Calculated properties

Calculations on a (010) slab of monoclinic ScAlGaN3 (space group #15) (d_slab = 13.9 Å) with PET-OMAD-S (machine-learned potential) yield a surface energy per unit area of 1.9 J m-2.

With PBE+D3, we obtain for a neutral H interstitial in alpha-PbO2-type GeO2 (space group Pbcn) (24-atom cell, Ge-rich) (remark: doubtful: it includes the strain energy of another functional's geometry) a ΔE_f of 1.4 eV.

Calculations on orthorhombic NaGe2N3 (space group #36) with PET-OMat-S (machine-learned potential) yield a volume per atom of 13 Å3/atom.

Calculations on monoclinic Al6Ga2P7N (space group #8) with PBEsol (remark: doubtful: it includes the strain energy of another functional's geometry) yield an energy of mixing ΔE_mix (reference states: Al3GaN4 and Al3GaP4, both in space group P63mc) of 83.13 meV per atom.

Experiment gives TlPbI3 (Cmcm) an optical gap of 2.17 eV (at an unstated temperature, by optical absorption, on a single crystal). With HSE03, we obtain for a (110) slab of orthorhombic thallium lead iodide (space group #63) (d_slab = 8.7 Å) a calculated band-gap energy of 3.1 eV.

With MACE-MPA-0 (machine-learned potential), we obtain for tetragonal BaPd2PAs (space group #99) a volume per atom of 22 Å3/atom.

Calculations on tetragonal HfZr2Ti2N5 (space group #139) with PET-MAD-S 1.6 (machine-learned potential) yield a lowest ω_opt(Γ) (< 0 if imaginary) of 81.43 cm^-1.

With rVV10, we obtain for SnBiSbTe4 (space group C2/m) a length of lattice vector a of 7.749 angstrom, a b-axis length of 4.473 angstrom and a unit cell dimension c of 28.21 angstrom.

Calculations on the neutral sulfur vacancy in hexagonal lead(II) sulfide (space group #186) (36-atom supercell, Pb-rich conditions) with SevenNet-0 (machine-learned potential) (remark: doubtful: it includes the strain energy of another functional's geometry) yield a ΔE_f of 0.5 eV.

Calculations on a two-dimensional crystal of monoclinic AuTlI4 (space group #14) (1L) with rev-vdW-DF2 yield a mean nearest-neighbour (NN) spacing of 2.820 angstrom, a thickness between the outermost atoms of 3.788 angstrom, a length of lattice vector a of 4.465 angstrom and a b-axis length of 7.833 angstrom.

Calculations on a neutral C vacancy in Ti2AlC MAX phase (space group P63/mmc) (32-atom cell) with PBEsol yield an electronic DOS in a window of about ±0.4 eV centered on the Fermi energy of 0.492 states/eV per atom.

Calculations on neutral interstitial hydrogen in orthorhombic Bi2SO5 (space group #39) (32-atom simulation cell, with respect to the elemental phases) with MACE-MPA-0 (machine-learned potential) (remark: doubtful: it includes the strain energy of another functional's geometry) yield a ΔE_f of 1.3 eV.

Calculations on boron replacing nitrogen (next to 3 Hf and 3 Zr) in rhombohedral Hf2Zr2TiN5 (space group #166) (x_B = 20%) with PBEsol yield a length of lattice vector a of 3.199 angstrom, a unit cell dimension c of 39.24 angstrom, an average bond length at the dopant site (6 nearest neighbors) of 2.332 angstrom and a relative change in mean atomic volume of 4.031 %.

With rSCAN, we obtain for B3 magnesium selenide a volume per atom of 26 Å3/atom.

With r2SCAN, we obtain for the (100) surface of TiMoN (space group Imma) (8.3 Å film) an electronic DOS in a window of about ±0.2 eV centered on the Fermi energy of 0.596 states/eV per atom.

With LDA, we obtain for trigonal ordered In0.5Ga0.5Se (space group #164) a volume per atom of 26 Å3/atom.

Calculations on a (110) slab of cubic SrMg (space group #221) (d_slab = 11.8 Å) with PBE yield an E_vac − E_F of 2.8 eV.

With revPBE, we obtain for a (0001) slab of rhombohedral Cu4Al (space group #166) (d_slab = 10.4 Å) (remark: doubtful) a DOS(E_F) of 0.332 states/eV per atom.

Calculations on a (11-20) slab of trigonal In3PAsSb (space group #156) (d_slab = 6.5 Å) with PBEsol yield an electron affinity χ of 4.6 eV.

Calculations on trigonal Ti2CN (space group #164) with optB88-vdW (remark: doubtful: it includes the strain energy of another functional's geometry) yield a formation enthalpy of -1.3 eV atom⁻¹.

With r2SCAN, we obtain for iron replacing magnesium in magnesium oxide (1 in every 27 substituted) a total spin magnetic moment of the cell of 3.999 μ_B and a maximum site-projected spin moment of 3.609 μ_B.

With MACE-MPA-0 (machine-learned potential), we obtain for monoclinic Hf4AlNbC6 (space group #5) a volume per atom of 12 Å3/atom.

With HSE06@PBE, we obtain for triclinic Bi2Sb2STe5 (space group #1) a calculated widest DOS gap near the Fermi level E_F of 0.381 eV and a calculated energy gap between occupied and unoccupied states of 0.381 eV.

With PBE, we obtain for a (10-10) slab of trigonal Hf2TiN3 (space group #164) (d_slab = 8.1 Å) an electronic DOS in a window of about ±0.2 eV centered on the Fermi energy of 0.444 states/eV per atom.